First-principles data

## AlGaIn2S6 (P-6m2), pressure: 3 GPa
GLLB-SC results
effective mass of electrons: 0.21 m₀

## ε-FeSi (P213), at 4 GPa
PET-OMAD-S (machine-learned potential) results
average volume per atom: 10 Å^3/atom

## CsAgO (I4/mmm), started as I4/m
LDA results
calculated Eg (direct): 1.423 eV

## lithium disilicate (Ccc2), (001) biaxial strain, ε = +3%
PET-MAD-S 1.6 (machine-learned potential) results
average volume per atom: 12 Å^3/atom
lab value: unstrained Li2Si2O5 (Ccc2): volume 11.23 Å³/atom (293 K, diffraction)

## molybdenum phosphide (P-6m2)
TPSS results
calculated electronic band gap: 0.0 eV
lab value: band gap 0 eV (a metal, no gap)

## manganese sulfide (R-3m), under uniaxial strain of +0.8% in the [0001] direction
revPBE+U results
magnetization M: 0.0 Bohr magnetons per atom

## AsTaO4 (Pnna)
r2SCAN results
average volume per atom: 13 Å^3/atom

## In3GaTe4, sheet, +4.5% biaxial strain in its plane
PBE results
electron affinity χ: 4.6 eV

## InTaPCl, atomically thin sheet, biaxial strain ε∥ = +3%
PBE results
energy relative to the unstrained structure: 17.10 meV atom⁻¹
average in-plane stress σ2D (+ tensile, − compressive): 3.627 N/m

## GaAl2P3 (C222), -3% biaxial strain in the (010) plane
GFN1-xTB (tight binding) results
energy relative to the unstrained structure: 13.53 meV atom⁻¹
average in-plane stress (tensile positive): -3.482 GPa

## WTiO4 (Pmn21), at 2 GPa
vdW-DF-cx results
average volume per atom: 11 Å^3/atom

## GaIn3Se3S (P3m1), (0001) biaxial strain, ε = +1%
PBE+D3(BJ) results
energy relative to the unstrained structure: 1.372 meV atom⁻¹
average in-plane stress (tensile positive): 0.808 GPa